Calculated properties

Formula & Symmetry & Case & Theory & Remark & Result & lab value \\
\hline
wurtzite ZnS & P63mc & +3% uniaxial strain along [1-100], other dimensions held & PBE & - & conduction-band effective mass 0.17 mₑ & unstrained ZnS (P63mc): electron mass = 0.28 m_e (experimental value quoted from Madelung's 1992 compilation) \\
niningerite (magnesium sulfide) & - & +5.4% shear strain between [001] and [110] & B3LYP & - & calculated Eg^dir 4.905 eV & - \\
CdInGaO4 & Imma & - & LDA & doubtful & hole effective mass mh* harmonically averaged over directions 1.631 mₑ & - \\
Ga2Sb3P3As2 & Imm2 & - & rSCAN & doubtful: it includes the strain energy of another functional's geometry & formation enthalpy 0.0 eV/atom & - \\
In2NP & P3m1 & - & PET-MAD-S 1.6 (machine-learned potential) & without LO-TO splitting & highest optical phonon frequency at Γ 501 cm⁻¹ & - \\
iron monoboride (FeB) & Pnma & +1% biaxial strain in the (010) plane & PBEsol & - & total magnetic moment per atom 0.6 Bohr magnetons per atom & FeB (Pnma): net moment = 0.55 μB/atom (from magnetic isotherms, on a polycrystal) \\
Rb2Co2Si2O7 & P-31m & - & r2SCAN & - & total magnetic moment per atom 0.5 Bohr magnetons per atom & - \\
Cs3Rb3O2Br2 & Fmmm & - & PBE & doubtful: the gap is so narrow that the bands may be inverted & hole effective mass mh* harmonically averaged over directions 0.836 mₑ & - \\
lutetium tantalate (LuTaO4) & P2/c & - & r2SCAN+D3(BJ)-ATM & - & calculated band gap 4.6 eV & - \\
alpha-quartz germanium dioxide & P3_221 & - & PBE & - & calculated band gap 3.3 eV & band gap = 6.6 eV (hexagonal, quartz type) \\
CsCl-type IrGa & Pm-3m & - & r2SCAN & doubtful: differences from other cells or methods may come from unequal k-meshes, smearings or other settings & polycrystalline P-wave velocity 4.466 km/s; aggregate shear-wave velocity VS 1.826 km/s; elastic Debye temperature θD 255.9 K & - \\
PdPtNi6 & Pmm2 & - & PET-OMat-S (machine-learned potential) & without LO-TO splitting & highest optical phonon frequency at Γ 257 cm⁻¹ & - \\